Computed values

We ran r²SCAN on arsenopyrite-type FeAsTe and found that its calculated density is 7.99 g/cm3, its signed distance to the hull of all other phases (positive above) is -6 meV atom⁻¹ and its cohesive energy (E_coh) is 3.38 eV atom⁻¹. When it is measured, the density is 7.98 g/cm³ (arsenopyrite type, 298 K, X-ray density).
We ran HSE on GaAlAsP in I212121 and found that its cell volume per atom is 21.6 Å^3/atom.
When V12AuGa3 in Pmmm is calculated with r²SCAN, the shear modulus μ is 76 GPa and the E is 194 GPa.
We ran HSE on Cu2HgSiTe3S in Cm (temperature: 300) and found that its HSE06 BTE lattice thermal conductivity κL in the best-conducting direction at 300 K is 1.10 W/(m K), its HSE06-BTE average κ_lat at 300 K with no isotope scattering is 0.96 W/(m K), its fractional four-phonon scattering rate Γ4/Γ_tot of heat-carrying phonons at 300 K from the HSE06 Boltzmann transport equation (BTE) is 26.4 %, its MFP below which phonons contribute 50% of κ_lat at 300 K (HSE06, BTE) is 16.6 nm, its a-axis lattice thermal conductivity at 300 K (BTE, HSE06) is 0.89 W/(m K) and its κph,b (300 K, HSE06 BTE) is 1.10 W/(m K).
We ran HSE on zircon gadolinium vanadate (temperature: 300) (remark: without scattering by spins) and found that its HSE06 BTE lattice thermal conductivity κL in the best-conducting direction at 300 K is 8.92 W/(m K), its HSE06-BTE average κ_lat at 300 K with no isotope scattering is 7.72 W/(m K), its a-axis lattice thermal conductivity at 300 K (BTE, HSE06) is 7.07 W/(m K), its κph,b (300 K, HSE06 BTE) is 7.07 W/(m K) and its HSE06 lattice thermal conductivity κ_lat in the c direction at 300 K from the phonon Boltzmann equation is 8.92 W/(m K). Experimentally, GdVO4 (I41/amd) has a thermal conductivity of 8.5 W/(m K) (in the basal plane, 295 K, quasi-one-dimensional flash method) and a thermal conductivity of 12.3 W/(m K) (zircon, single crystal, along c, 300 K, undoped).
When In2Zn3Te6 in R3, rhombohedral is calculated with r²SCAN, the calculated density is 5.57 g/cm3, the signed distance to the hull of all other phases (positive above) is 19 meV atom⁻¹ and the cohesive energy (E_coh) is 2.59 eV atom⁻¹.
We ran r2SCAN+rVV10, with HSE06's ε∞ on Mn2Sr2Sb2O in P63/mmc, hexagonal and found that its frequency of the highest optical mode at the Γ point (LO–TO splitting included) is 652 cm-1.
We ran r²SCAN on Sc2In in P63/mmc and found that its cell volume per atom is 23.0 Å^3/atom.
We ran r2SCAN+rVV10 on the (001) surface plane of ZrCu2Tl2S4 in C2/m, monoclinic and found that its E_surf is 0.28 J/m^2.
We ran r²SCAN on Mg2CdTe3 in Imm2 (carriers: holes, per-atom: 0.1) and found that its SC transition temperature (r2SCAN, hole-doped, 0.1 h⁺/atom) is 0.3 K, its anisotropic Tc at a doping of 0.1 holes per atom (r2SCAN) is 0.3 K, its λ (r2SCAN, 0.1 holes/atom) is 0.46 and its r2SCAN logarithmically averaged phonon energy ħω_log at a doping of 0.1 holes per atom is 4.8 meV.
We ran r2SCAN+rVV10, for the best-conducting or the mean polarisation on Y5InTe4 in I4/m (remark: above a zero of ε1 at 1.04 eV that is too damped to count) and found that its Epl of the lowest plasmon mode (best-conducting or average polarization) is 15.50 eV.
We ran r²SCAN on Pb4RhSb3O13 in R3m and found that its cell volume per atom is 13.8 Å^3/atom.